Measurements on VFe (Pm-3m) find a shear modulus of 65.6 GPa (ultrasonic pulse-echo). According to r2SCAN, VFe (space group Pm-3m) has a G of 95 GPa and a Young's modulus of 219 GPa. At the r2SCAN level, Ti₂ReRu (space group P4/mmm) shows a G of 93 GPa and a Young's modulus of 247 GPa. According to r²SCAN+rVV10, Sr₂MgUO₆ (space group P2₁/c) has a G of 59 GPa and a Young's modulus of 152 GPa. According to r2SCAN, Mg₃HfRh₄ (space group P4/mmm) has a G of 75 GPa and a Young's modulus of 192 GPa. At the r2SCAN level, Ti₂MoAu (space group P4/mmm) shows a G of 46 GPa and a Young's modulus of 127 GPa. According to PBEsol, Sb₃Te₂ (space group P3̄m1) has a G of 28 GPa and a Young's modulus of 68 GPa. According to r²SCAN+rVV10, Zr₃AlC₂ MAX phase has a G of 115 GPa and a Young's modulus of 275 GPa. According to r2SCAN, CdZn2O3 (space group Cc) has a G of 30 GPa and a Young's modulus of 84 GPa. According to r2SCAN, CaTiPd₆ (space group P4/mmm) has a G of 51 GPa and a Young's modulus of 136 GPa. At the r2SCAN level, Sc₅AsSe₅ (space group C2/m) shows a G of 51 GPa and a Young's modulus of 124 GPa. According to r²SCAN+U+rVV10, MnTi₂O₄ (space group I4₁/a) has a G of 48 GPa and a Young's modulus of 131 GPa. At the r2SCAN level, CaCu₂O₂ (space group I4₁/amd) shows a G of 31 GPa and a Young's modulus of 83 GPa. At the r2SCAN level, CaPd7 (space group Fm-3m) shows a G of 41 GPa and a Young's modulus of 112 GPa. According to r²SCAN+rVV10, AgSn2As3 (space group Cc) has a G of 23 GPa and a Young's modulus of 60 GPa. At the r²SCAN+rVV10 level, BaPb₃Te₄ (space group R3̄m) shows a G of 24 GPa and a Young's modulus of 59 GPa. According to r²SCAN+rVV10, BaCu₂SnS₄ (space group P3₁21) has a G of 28 GPa and a Young's modulus of 74 GPa. According to r2SCAN, HoHg3 (space group P63/mmc) has a G of 19 GPa and a Young's modulus of 51 GPa. According to r2SCAN, Mn₃Co₄Sn (space group I4/mmm) has a G of 107 GPa and a Young's modulus of 269 GPa. At the r2SCAN level, Ca6VO8 (space group Fm-3m) shows a G of 77 GPa and a Young's modulus of 189 GPa. According to PBEsol, Ti₆IrGa (space group Pm3̄) has a G of 29 GPa and a Young's modulus of 81 GPa. At the r²SCAN+rVV10 level, LaSeS₅ (space group P1) shows a G of 12 GPa and a Young's modulus of 29 GPa. According to r²SCAN+rVV10, Pb₂BrClF₂ (space group P4/nmm) has a G of 21 GPa and a Young's modulus of 56 GPa. According to r2SCAN, Pr2Zn (space group I4/mmm) has a G of 26 GPa and a Young's modulus of 66 GPa. At the r²SCAN+U level, olivine FePO₄ (space group Pnma) shows a G of 53 GPa and a Young's modulus of 123 GPa.